Simulation summary

Formula & Symmetry & Theory & Result & experiment \\
\hline
FeB-type HfSi & Pnma & PBE & lattice constant a 6.913 Å; lattice constant b 3.798 Å; lattice constant c 5.254 Å & a = 6.889, b = 3.772, c = 5.223 Å (diffraction, on the paper's own axes) \\
ordered GeTe$_{0.5}$Se$_{0.5}$ & R3m & PBEsol & calculated band gap 0.4 eV & - \\